Calculated properties

In the lab, unstrained In3Sc (Pm-3m) shows a volume of 22.18 Å³/atom (diffraction). Calculations on AuCu3-type In3Sc (Pm-3m) (-1.2% uniaxial strain along [111]) with GGA-PBEsol yield an atomic volume of 22.0 A^3/atom.